Q: What does PBE give for orthorhombic Au2PdIn intermetallic (Pmmm, no. 47)?
A: The volume is 18.0 Å³/atom.

Task: estimate the PET-OMAD-S (machine-learned potential) result for Mg4SnGeSi2N8 (P1) (+1.5% uniaxial strain along [100]).
Answer: volume 11.8 Å³/atom

Q: What does PBEsol give for NbSiC2 (P3m1)?
A: The volume is 12.1 Å³/atom.

Q: What does LDA give for TaNb5Sb6 (Cm)?
A: The volume is 20.4 Å³/atom.

Task: estimate the PET-MAD-S 1.6+D3(BJ) (machine-learned potential) result for Sr2HgMoO6 (Fm-3m) (at 7.5 GPa).
Answer: volume 13.6 Å³/atom

Q: What does PBE give for orthorhombic Tm2Fe3Al9 intermetallic (Cmcm, no. 63)?
A: The volume is 15.8 Å³/atom.

Q: What does PET-OMAD-S (machine-learned potential) give for Cd2CuO3 (Immm)?
A: The volume is 12.0 Å³/atom.

Q: What does rev-vdW-DF2 give for hexagonal TiSeTe (P-6m2, no. 187) (-1.5% (0001) biaxial strain)?
A: The volume is 24.0 Å³/atom.

Q: What does PBE give for zinc-blende FeN (F-43m)?
A: The volume is 9.4 Å³/atom.
Measurements on it find a volume of 9.99 Å³/atom (diffraction).

Task: estimate the rSCAN result for orthorhombic TaNbAs2 (tantalum niobium arsenide) (Imm2, no. 44) (+1% (001) biaxial strain).
Answer: volume 17.6 Å³/atom

Q: What does PBEsol give for tetragonal SbGa2AlN4 (P-42m, no. 111)?
A: The volume is 12.8 Å³/atom.

Task: estimate the rigid-ion Morse (force field) result for orthorhombic Ba2CaTi3O9 (barium calcium titanium oxide) (Amm2, no. 38) (+0.75% (001) biaxial strain) (remark: doubtful).
Answer: volume 12.5 Å³/atom

Q: What does SevenNet-l3i5 (machine-learned potential) give for tetrataenite (NiFe)?
A: The volume is 11.3 Å³/atom.
In experiments on it, the volume is 11.49 Å³/atom (diffraction).

Q: What does PET-OMAD-S (machine-learned potential) give for monoclinic Ni3PdGeSi3 (Pm, no. 6) (+2% (100) biaxial strain)?
A: The volume is 13.1 Å³/atom.

Task: estimate the rev-vdW-DF2 result for trigonal GeSn2C3 (P3m1, no. 156) (at p = 2 GPa).
Answer: volume 14.9 Å³/atom

Task: estimate the PBE+D3(BJ) result for orthorhombic AlIn3N4 (aluminum indium nitride) (Pmm2, no. 25).
Answer: volume 14.2 Å³/atom